Computed values

We ran r2SCAN meta-GGA on Sr2In2O5 (space group C2/m) and found that its volume is 14.8 Å³ per atom. When Sr2In2O5 (Ima2) is measured, the volume is 15.46 Å³/atom (diffraction).